| Crystal | Symmetry | System | Functional | Remark | Average volume per atom [Å³ per atom] | measured |
|---|---|---|---|---|---|---|
| Cs2InBiI6 | Fm-3m | - | MACE-MPA-0 (machine-learned potential) | - | 52.3 | - |
| CoB | Pnma | - | PET-MAD-S 1.6 (machine-learned potential) | - | 7.5 | volume = 7.86 Å³/atom (diffraction) |
| KBe2BO3F2 | R-3c | - | MACE-MPA-0 (machine-learned potential) | - | 12.8 | volume = 11.77 Å³/atom (298 K, diffraction) |
| UPt2Sn | P63/mmc | biaxial ε∥ = +2.4%, (0001) plane | PET-OMat-S (machine-learned potential) | doubtful: it relaxed to a cell whose proportions differ from the given one's by over 8% | 22.7 | - |
| CaTiGe2O7 | C2 | biaxial ε∥ = +1%, (001) plane | PBEsol | - | 12.5 | - |
| TiPt4Al3 | P4/mmm | - | PBEsol | - | 14.6 | - |
| Mn5CoSn6 | Immm | - | PBEsol | - | 17.7 | - |
| Ba2HfNbO6 | Fm-3m | biaxial ε∥ = +3%, (111) plane | PBEsol | - | 14.4 | - |
| Hf3Cu | P4/mmm | - | SevenNet-0 (machine-learned potential) | - | 19.8 | - |
| HfS2 | Pa-3 | - | r2SCAN+D3(BJ) | - | 20.2 | - |
| B19 TiPd | - | under uniaxial strain of -1% in the [001] direction | SOGGA | - | 14.9 | unstrained TiPd (Pm-3m): volume = 16.08 Å³/atom (diffraction) |
| MgPt4PdSb | P4/mmm | biaxial ε∥ = +1.5%, (001) plane | MACE-MPA-0 (machine-learned potential) | - | 17.4 | - |